Computed values

| compound | symmetry | case | method | result | observed |
|---|---|---|---|---|---|
| Li₂ZnB₂O₅ | C222₁ | - | r2SCAN | net magnetic moment μ 0.00 μB per atom | - |
| TaNb₂C₃ | P6₃/mmc | - | r2SCAN | modulus of rigidity 197 GPa; Young's modulus (Y) 489 GPa | - |
| VMnOs₄Ge₂ | P4/mmm | - | r2SCAN | formation energy per atom -0.07 eV atom⁻¹ | - |
| WRuB | Cmcm | - | r2SCAN | compression modulus 307 GPa | - |
| TiNbOs₂ | Fm-3m | - | PBE | net magnetic moment μ 0.00 μB per atom | - |
| Rb₂NiMnCl₆ | P4/mmm | - | r2SCAN+U+rVV10 fit to orders, Monte Carlo | antiferromagnetic ordering temperature T_N by total-energy mapping 233 K | - |
| CaCuGe₂O₆ | C2/c | - | r2SCAN | largest atomic magnetic moment 0.71 μB; volume magnetization μ0M 0.00 T; magnetic energy difference ΔE = E_other − EFM (lowest-energy other order) -4 meV per magnetic atom | - |
| LiMn₂Ge | P4/mmm | - | r2SCAN | average volume per atom 14.4 Å³/atom | - |
| LiVI₃ | R3c | - | r2SCAN | average volume per atom 30.1 Å³/atom | - |
| GeH₃Cl (chlorogermane) | Cmc2₁ | - | HSE06+D3 | calculated smallest direct gap 6.16 eV; mass density 2.34 g/cc | - |
| K₄CuO₄ | I-4 | - | r2SCAN | mass density 2.66 g/cc; E_coh 3.11 eV atom⁻¹ | - |
| LaWRu₄Ge₃ | P4/mmm | - | r2SCAN | mass density 10.40 g/cc; E_coh 5.86 eV atom⁻¹; DOS(EF) 0.355 per eV per atom | - |
| LiVH₂ | P4/mmm | no spin | r2SCAN | mass density 3.07 g/cc; E_coh 2.63 eV atom⁻¹; DOS(EF) 0.50 per eV per atom | - |
| C1b MgAgAs | - | no spin | r2SCAN | calculated Eg 0.00 eV | - |
| Mg(OH)2 | Pmn21 | - | PBE | mass density 2.42 g/cc; energy above the convex hull of competing phases 56 meV atom⁻¹; E_coh 4.12 eV atom⁻¹ | Mg(OH)2 (P-3m1): cohesive energy = 2007 kJ/mol (standard enthalpy of atomization); Mg(OH)2 (brucite, P-3m1): density = 2.36 g/cm³ |
| AuBe₂ | P-62m | - | r2SCAN | net magnetic moment μ 0.00 μB per atom | - |
| RbCoCl₃ (rubidium cobalt trichloride) | P4/mmm | - | r2SCAN+rVV10 | largest atomic magnetic moment 2.50 μB; volume magnetization μ0M 0.00 T; magnetic energy difference ΔE = E_other − EFM (lowest-energy other order) -122 meV per magnetic atom | RbCoCl3 (P63/mmc): ordered moment = 3.19 μB (for Co, give or take 0.14, the moment's component along c, at 1.5 K, by neutron diffraction, on a powder) |
| BiCdO₂I | Cmcm | - | r2SCAN+D4 | formation energy per atom -1.16 eV atom⁻¹ | - |
| CaFe₂O₄ (calcium ferrite) | R-3 | - | r2SCAN+U | formation energy per atom -2.13 eV atom⁻¹ | CaFe2O4 (Pnma): formation enthalpy = -363.37 kcal/mol (298 K) |
| NdB₆ (neodymium hexaboride) | Pm-3m | - | PBE | compression modulus 175 GPa | bulk modulus = 205 GPa (200 K, from elastic constants) |
| MgMnVF₆ | P4₂nm | - | r2SCAN+U | net magnetic moment μ 0.22 μB per atom | - |
| SrEuU₂O₈ | R-3m | - | r2SCAN | average volume per atom 13.5 Å³/atom | - |
| SrMnHf₂O₆ | Cmcm | double counting: following, kelvin: 600 | PBEsol+DMFT at 600 K | magnetic-ion share of the DMFT DOS at the gap edge where that share is smaller (0 if gapless or if a wide band sets the gap) 1 %; mean persistent Mn moment (DMFT) 4.9 μB | - |
| ordered Cs₀.₇₅Li₀.₂₅Pb | Pmmn | - | r2SCAN | net magnetic moment μ 0.00 μB per atom | - |